compound	symmetry	system	measured	theory	remark	ionization potential [eV]
tetragonal LuAgTe$_{2}$	P$\bar{4}$2$_{1}$m	(100) slab, 10.3 Å thick layer	-	r2SCAN+SOC	-	5.4
Ga2S3	-	sheet	-	HISS	-	7.7
orthorhombic Cu$_{2}$O	Cmcm	(100) slab, 11.0 Å thick layer	Cu2O (Pn-3m): ionisation energy 5.15 eV (photoemission threshold)	HSE06 hybrid DFT	-	6.0
Cs$_{3}$Rb$_{2}$I$_{5}$	-	(100)-oriented film, around 8 Å thick, {211} surface in the parent cubic setting	-	HSE06 hybrid DFT	-	5.3
rutile-type SiO$_{2}$	-	(100) slab, 8.4 Å thick layer	SiO2 (amorphous): ionisation energy 9.4 eV	HSE06 hybrid DFT	-	10.0
MgSnN$_{2}$	-	(100)-oriented film, film thickness ca. 9 Å, Miller–Bravais indices {10-10} in the hexagonal parent, Pb substitution at the outermost Sn positions	-	MGGAC	-	4.9
tetragonal NaMg$_{2}$InSe$_{4}$	I$\bar{4}$2m	(100) slab, 12.5 Å thick layer	-	PBEsol+D3	-	5.3
orthorhombic Rb$_{2}$PdN$_{2}$O$_{4}$Cl$_{2}$	Cmce	(100) slab, 7.6 Å thick layer	-	HISS	-	7.0
rhombohedral CaZnAsH	R$\bar{3}$m	(11$\bar{2}$0) slab, 10.2 Å thick layer	-	r2SCAN meta-GGA	-	4.2
monoclinic Pb$_{5}$STe$_{4}$	C2/m	(010) slab, 4.5 Å thick layer	-	HSEsol+SOC	-	4.9
trigonal KCaSbI$_{6}$	P312	(11$\bar{2}$0) slab, 3.9 Å thick layer	-	AM05	-	5.9
In3N2P	Imm2	(100) surface, 7.4 Å film	-	HSE06 hybrid DFT	-	5.6
orthorhombic Ag$_{2}$GeSTe$_{2}$	Cmc2$_{1}$	(100) slab, 13.0 Å thick layer	-	DFT-LDA	-	5.1
Ba2CaB2S6	C2/m	(100) surface, 5.0 Å film	-	PBEsol+D3	-	4.2
orthorhombic Ag$_{2}$TlAsS$_{4}$	I222	(010) slab, 13.6 Å thick layer	-	HISS	doubtful: the cells may differ in a second way, such as a distortion that only some of them made, so their differences needn't come from the stated change	6.3
orthorhombic NiTi$_{2}$O$_{5}$	Cmcm	(001) slab, 14.8 Å thick layer	-	HSE06 hybrid DFT	-	6.2
monoclinic MgCd$_{4}$SeTe$_{4}$	Cm	(010) slab, 4.5 Å thick layer	-	HSE06 hybrid DFT	-	6.1
InClBr2	C2	sheet, 2 layers	-	r2SCAN meta-GGA	-	7.8
ZrTiS4	-	sheet	-	r2SCAN meta-GGA	-	6.5
trigonal InGaSTe	P$\bar{3}$m1	freestanding sheet, 1 ML	-	DFT-LDA	doubtful	5.2
orthorhombic ScSeCl	Pmmn	freestanding sheet, 1 ML	-	rVV10	-	6.1
Bi$_{2}$Sb$_{4}$S$_{4}$Te$_{5}$	-	germanium on the bismuth site (next to 2 S and 4 Te) in a sheet, on 1 of 4 sublattice sites	-	HISS	doubtful	5.6
tetragonal Na$_{2}$TlPS$_{4}$	I$\bar{4}$2m	(100) slab, 10.6 Å thick layer	-	HISS+SOC	-	6.5
orthorhombic NaCaClBr$_{2}$	Cmcm	(100) slab, 6.2 Å thick layer	-	r2SCAN meta-GGA	-	5.9
MgCd4S3Se2	R3m	(11-20) surface, 8.3 Å film	-	HSE06 hybrid DFT	-	6.5
monoclinic RbO$_{2}$F$_{2}$	C2/m	(010) slab, 8.8 Å thick layer	-	GGA-PBEsol	-	6.1
Hf5Se6Te4	-	sheet	-	HSE06 hybrid DFT	-	5.3
HgZn$_{2}$S$_{3}$	-	(11$\bar{2}$0)-oriented film, around 8 Å in thickness, indices relative to the ordered structure's axes	-	HSEsol	-	6.6
Rb2MoO2S2	C2/c	(001) surface, 8.4 Å film	-	MGGAC	-	6.3
BeGeN$_{2}$	-	(110)-oriented film, around 7 Å in thickness, indices relative to the ordered structure's axes	-	HSE06 hybrid DFT	-	6.7
MgPb4S4Se	Imm2	(100) surface, 8.1 Å film	-	revTPSS	-	4.5
orthorhombic TiO$_{2}$	Pnma	(001) slab, 18.1 Å thick layer	TiO2 (P42/mnm): ionisation energy 7.36 eV (single crystal, (001) face, photoelectron spectroscopy)	SCAN	-	6.9